First-principles data

Crystal  Space group  Case  Theory  Result  experimental value
tetragonal ordered AgIn0.5Ga0.5Te2  #82  -  PET-OMAD-S (machine-learned potential)  volume per atom 32 Å^3/atom  -
rock-salt CaS  -  at 1 GPa  r²SCAN  volume per atom 23 Å^3/atom  CaS (Fm-3m) at ambient pressure: volume 23.03 Å³/atom (diffraction)
zinc-blende ZnS  -  -1.5% uniaxial strain along [001]  TASK  hole effective mass mh* harmonically averaged over directions 0.506 m0  unstrained ZnS (zincblende, F-43m): hole mass 0.59 m_e (300 K)
rhombohedral ordered Ga0.5Al0.5N  #160  -  PBEsol on HSE06 bands + SOC  spherically averaged electron mobility μn (300 K) 1312 cm²/(V s); basal-plane electron mobility at room temperature 1301 cm²/(V s); μe,∥c (300 K) 1332 cm²/(V s); one-third of the trace of the hole mobility tensor at room temperature 60.94 cm²/(V s); 300 K ab-plane hole mobility μh 83.47 cm²/(V s); μh,c (300 K) 15.88 cm²/(V s)  Ga0.5Al0.5N (alloy, P63mc): electron mobility 74 cm²/(V s) (film, 4.4e+18 carriers per cm³, n-type, Si-In co-doped); Ga0.5Al0.5N (alloy, wurtzite, P63mc): hole mobility 2.7 cm²/(V s) (film, 2.2e+17 carriers per cm³, p-type, Mg-doped, on AlN/sapphire template)
NaTlO2  R-3m  -2% biaxial strain in the (0001) plane  PBEsol  volume per atom 13 Å^3/atom  -
wurtzite BP  -  at 8 GPa  PBEsol  compression modulus 199 GPa  BP (F-43m) at ambient pressure: bulk modulus 173 GPa
trigonal PbTa2O6  #162  -  LDA  volume per atom 14 Å^3/atom  -
cubic RuPtAgTa  #216  -  AM05  average vF 4.745 10⁵ m/s  -